Pb₂Nb₂O₃(SeO₃)₄ [C2/c, #15], r2SCAN-optimized structure | HSE06 with spin-orbit coupling | computed minimum direct energy gap: 3.85 eV
indium(I) bromide (InBr) [Cmcm, #63] | PBE0 | computed minimum direct energy gap: 2.61 eV; vs measured: smallest direct gap = 2.33 eV (2 K, polarised reflection)